Ba2SrO2(O2) [P4/nmm, tetragonal] by DFT (r2SCAN) => ion-clamped dielectric constant 3.65, minimum optical phonon frequency at q = 0 39 cm⁻¹, highest Γ-point phonon frequency including LO–TO splitting 936 cm⁻¹
Sr16Ca7AlW7SbO48 [P1, triclinic] by r2SCANh => ion-clamped dielectric constant 3.80, minimum optical phonon frequency at q = 0 64 cm⁻¹, highest Γ-point phonon frequency including LO–TO splitting 851 cm⁻¹
defect chalcopyrite zinc thiogallate [I-4, tetragonal] by DFT (r2SCAN) => ion-clamped dielectric constant 5.50, minimum optical phonon frequency at q = 0 110 cm⁻¹, highest Γ-point phonon frequency including LO–TO splitting 397 cm⁻¹
CaNdNiTaO6 [Pc, monoclinic] by HSE06, on the structure from r2SCAN+U => ion-clamped dielectric constant 4.29
La2Si2O7 [P21/c] by hybrid DFT (HSE06) => ion-clamped dielectric constant 3.31, minimum optical phonon frequency at q = 0 59 cm⁻¹, highest Γ-point phonon frequency including LO–TO splitting 1043 cm⁻¹
ordered Hf0.5Zr0.5O2 [P-1, triclinic] by DFT (r2SCAN) => ion-clamped dielectric constant 4.70, minimum optical phonon frequency at q = 0 112 cm⁻¹, highest Γ-point phonon frequency including LO–TO splitting 806 cm⁻¹
Tl2W2O7 [P21/c, monoclinic] by DFT (r2SCAN) => ion-clamped dielectric constant 5.04, minimum optical phonon frequency at q = 0 16 cm⁻¹, highest Γ-point phonon frequency including LO–TO splitting 920 cm⁻¹
BeSn2Si2O7 [P-421m, tetragonal] by DFT (r2SCAN) => ion-clamped dielectric constant 3.99, minimum optical phonon frequency at q = 0 46 cm⁻¹, highest Γ-point phonon frequency including LO–TO splitting 1079 cm⁻¹
Nd3Si6N11 [P4bm] by DFT (r2SCAN) => ion-clamped dielectric constant 5.07, minimum optical phonon frequency at q = 0 80 cm⁻¹, highest Γ-point phonon frequency including LO–TO splitting 1189 cm⁻¹
LaTaO4 (lanthanum tantalate) [P21, monoclinic] by HSEsol => ion-clamped dielectric constant 4.43, minimum optical phonon frequency at q = 0 57 cm⁻¹, highest Γ-point phonon frequency including LO–TO splitting 912 cm⁻¹, average polar-mode frequency ⟨ω⟩ 123 cm⁻¹ [experiment: LaTaO4 (monoclinic P21/c): electronic permittivity 4.63 (ceramic, 300 K, infrared reflectivity fit)]
ScGa3O6 [R3, rhombohedral] by PBE0 => ion-clamped dielectric constant 3.92, minimum optical phonon frequency at q = 0 165 cm⁻¹, highest Γ-point phonon frequency including LO–TO splitting 728 cm⁻¹
NdGaO3 [Pnma] by DFT (r2SCAN) => ion-clamped dielectric constant 4.46, minimum optical phonon frequency at q = 0 95 cm⁻¹, highest Γ-point phonon frequency including LO–TO splitting 687 cm⁻¹ [experiment: electronic permittivity 4.3 (along a, 295 K, infrared generalized ellipsometry)]
BiScO3 (bismuth scandate) [R-3, rhombohedral] by DFT (r2SCAN) => ion-clamped dielectric constant 4.37, minimum optical phonon frequency at q = 0 106 cm⁻¹, highest Γ-point phonon frequency including LO–TO splitting 709 cm⁻¹
NdLuO3 [Pnma] by DFT (r2SCAN) => ion-clamped dielectric constant 4.29, minimum optical phonon frequency at q = 0 66 cm⁻¹, highest Γ-point phonon frequency including LO–TO splitting 632 cm⁻¹
ZnScGaTiO6 [P-1, triclinic] by DFT (r2SCAN) => ion-clamped dielectric constant 4.36, minimum optical phonon frequency at q = 0 96 cm⁻¹, highest Γ-point phonon frequency including LO–TO splitting 804 cm⁻¹
BiTcO5 [P-1] by DFT (r2SCAN) => ion-clamped dielectric constant 3.93
Ca2AlTaO6 [P21/c, monoclinic] by DFT (r2SCAN) => ion-clamped dielectric constant 4.00, minimum optical phonon frequency at q = 0 107 cm⁻¹, highest Γ-point phonon frequency including LO–TO splitting 851 cm⁻¹
NiHf(BO3)2 [R-3, rhombohedral] by HSE06, on the structure from r2SCAN+U => ion-clamped dielectric constant 3.54
Sc2TiO5 [P1, triclinic] by DFT (r2SCAN) => ion-clamped dielectric constant 4.34, minimum optical phonon frequency at q = 0 121 cm⁻¹, highest Γ-point phonon frequency including LO–TO splitting 864 cm⁻¹
Pb5Hf4ZrO15 [R3m, rhombohedral] by DFT (r2SCAN) => ion-clamped dielectric constant 5.33, minimum optical phonon frequency at q = 0 30 cm⁻¹, highest Γ-point phonon frequency including LO–TO splitting 804 cm⁻¹
Sr7Mg5Si8O28 [P1] by DFT (r2SCAN) => ion-clamped dielectric constant 2.70, minimum optical phonon frequency at q = 0 59 cm⁻¹, highest Γ-point phonon frequency including LO–TO splitting 1092 cm⁻¹
CeHf7O16 [P1, triclinic] by DFT (r2SCAN) => ion-clamped dielectric constant 5.03, minimum optical phonon frequency at q = 0 93 cm⁻¹, highest Γ-point phonon frequency including LO–TO splitting 768 cm⁻¹
Ca2HfZrO6 [P21/c, monoclinic] by hybrid DFT (HSE06) => ion-clamped dielectric constant 3.93, minimum optical phonon frequency at q = 0 88 cm⁻¹, highest Γ-point phonon frequency including LO–TO splitting 790 cm⁻¹
CaTa2O6 [Pbcn] by DFT (r2SCAN) => ion-clamped dielectric constant 4.05, minimum optical phonon frequency at q = 0 48 cm⁻¹, highest Γ-point phonon frequency including LO–TO splitting 905 cm⁻¹
raspite-type lead tungstate by DFT (r2SCAN) => ion-clamped dielectric constant 4.71, minimum optical phonon frequency at q = 0 32 cm⁻¹, highest Γ-point phonon frequency including LO–TO splitting 902 cm⁻¹ [experiment: PbWO4 (I41/a): electronic permittivity 4.3 (single crystal, in the basal plane, 293 K, infrared reflectivity oscillator fit)]
Tm2Hf2O7 [P1] by hybrid DFT (HSE06) => ion-clamped dielectric constant 3.96, minimum optical phonon frequency at q = 0 46 cm⁻¹, highest Γ-point phonon frequency including LO–TO splitting 833 cm⁻¹
Ba8Ta14WTcO48 [P312, trigonal] by HSE06, on the structure from r2SCAN => ion-clamped dielectric constant 3.57
Al2HfO5 [Cmcm] by HSEsol => ion-clamped dielectric constant 3.24, minimum optical phonon frequency at q = 0 70 cm⁻¹, highest Γ-point phonon frequency including LO–TO splitting 952 cm⁻¹
Ba2SrO(O2)2 [I4/mmm] by DFT (r2SCAN) => ion-clamped dielectric constant 3.50, minimum optical phonon frequency at q = 0 56 cm⁻¹, highest Γ-point phonon frequency including LO–TO splitting 946 cm⁻¹
CeTh7O16 [C2/m] by DFT (r2SCAN) => ion-clamped dielectric constant 4.82, minimum optical phonon frequency at q = 0 72 cm⁻¹, highest Γ-point phonon frequency including LO–TO splitting 590 cm⁻¹
BaPa2O6 [C2/m, monoclinic] by DFT (r2SCAN) => ion-clamped dielectric constant 5.15, minimum optical phonon frequency at q = 0 27 cm⁻¹, highest Γ-point phonon frequency including LO–TO splitting 670 cm⁻¹
Zr(TeO3)2 [P41212, tetragonal] by DFT (r2SCAN) => ion-clamped dielectric constant 4.15, minimum optical phonon frequency at q = 0 28 cm⁻¹, highest Γ-point phonon frequency including LO–TO splitting 872 cm⁻¹